Zn3WN4 (Pmn21): theory against experiment

Band gap. Calculations give 3.94 eV with PBEsol-1/2, 3.85 eV with HSE06 hybrid DFT, 2.69 eV with DFT-LDA, 2.99 eV with r2SCAN meta-GGA, 2.58 eV with DFT (PBE), 3.90 eV with HSEsol, 4.21 eV with DD-RSH-CAM with spin-orbit coupling, 3.87 eV with an optimally tuned hybrid with spin-orbit coupling, 3.77 eV with GW (G0W0@r²SCAN), 3.37 eV with mBJ, 2.54 eV with DFT (PBEsol), 3.03 eV with r²SCAN+D4, 3.78 eV with G0W0 with spin-orbit coupling and 2.44 eV with rev-vdW-DF2. Experiment gives 4.0 eV (powder, diffuse reflectance).